With PBEsol+SOC, we obtain for MnPtCu2 (space group P4/mmm) a net magnetization of 1.13 μ_B/atom.
With HSE, we obtain for SrTa2O6 (strontium metatantalate) (space group No. 123) (+2% biaxial strain in the (001) plane, other dimensions held) a calculated lowest direct band-gap energy E_dir of 4.117 eV, a median optical transition energy E_med of 9.094 eV, a strain-induced change in total energy of 16.66 meV per atom and an avg. in-plane stress (+ = tension) of 9.678 GPa. Experimentally, unstrained SrTa2O6 (orthorhombic, Pnma) has a band gap of 4.4 eV.
Calculations on LuCuO2 (space group P63/mmc) with GGA-PBEsol yield a mean atomic volume of 14.4 Å^3/atom.
Calculations on CsNa2TaSe3O (space group No. 8) with SevenNet-0+D3(BJ) (machine-learned potential) yield a lowest q = 0 optical phonon frequency ν_opt (minus sign if imaginary) of 42.75 cm^-1.
Calculations on scheelite-type lutetium orthovanadate (space group No. 88) (+2.4% uniaxial strain along [100]) with GGA-PBEsol yield a mean atomic volume of 11.3 Å^3/atom. As measured, unstrained LuVO4 (I41/amd) has a volume of 12.80 Å³/atom (298 K, diffraction).
Calculations on TaFeGa5 (space group No. 123) with DFT-LDA yield a mean atomic volume of 14.7 Å^3/atom.
Calculations on Pd5AuBi4 (space group No. 71) (at 8 GPa) with BEEF-vdW yield a mean atomic volume of 20.8 Å^3/atom.
With r²SCAN, we obtain for AgYS2 (space group No. 160) a reciprocal of the direction-averaged inverse hole effective mass of 0.605 m_e and a median optical transition energy E_med of 5.825 eV.